{"compound": "Mn2ZnN", "space_group": "Cmcm, #63", "method": "r2SCAN meta-GGA", "largest atomic moment [μB]": 3.05, "magnetisation [T]": 0.00, "size of the spin polarisation at Fermi level [%]": 0.00, "lead of parallel spins over the best other order [meV per magnetic atom]": -248}
{"compound": "TaMnPd6", "space_group": "P4/mmm", "method": "r2SCAN meta-GGA", "remark": "the magnetic order is undecided", "largest atomic moment [μB]": 4.28, "magnetisation [T]": 0.45, "size of the spin polarisation at Fermi level [%]": 18, "lead of parallel spins over the best other order [meV per magnetic atom]": 3}
{"compound": "Zr6MnTe2", "space_group": "P-62m, #189", "method": "r2SCAN meta-GGA", "largest atomic moment [μB]": 2.75, "magnetisation [T]": 0.14, "size of the spin polarisation at Fermi level [%]": 10, "lead of parallel spins over the best other order [meV per magnetic atom]": 25}
{"compound": "TiV2O4", "space_group": "C2/m, #12", "method": "r2SCAN meta-GGA", "largest atomic moment [μB]": 1.78, "magnetisation [T]": 0.00, "lead of parallel spins over the best other order [meV per magnetic atom]": -190}
{"compound": "Ti3NiZn2", "space_group": "P4mm", "method": "r2SCAN meta-GGA", "remark": "the magnetic order is undecided", "largest atomic moment [μB]": 0.32, "magnetisation [T]": 0.00, "size of the spin polarisation at Fermi level [%]": 0.00, "lead of parallel spins over the best other order [meV per magnetic atom]": -1}
{"compound": "Tb2Fe3Si5", "space_group": "P4/mnc, #128", "method": "r2SCAN meta-GGA", "remark": "4f moments left out", "largest atomic moment [μB]": 0.93, "magnetisation [T]": 0.00, "size of the spin polarisation at Fermi level [%]": 0.00}
{"compound": "RbMoO(PO4)Cl", "space_group": "P4/nmm, #129", "method": "r²SCAN+U", "largest atomic moment [μB]": 0.42, "magnetisation [T]": 0.00, "lead of parallel spins over the best other order [meV per magnetic atom]": -2, "experiment": "ordered moment 0.53 μB (for Mo, at 1.5 K, by neutron diffraction, on a powder)"}
{"compound": "Ti2PtGa", "space_group": "I4/mmm, #139", "method": "r2SCAN meta-GGA", "largest atomic moment [μB]": 0.66, "magnetisation [T]": 0.00, "size of the spin polarisation at Fermi level [%]": 0.00, "lead of parallel spins over the best other order [meV per magnetic atom]": -16}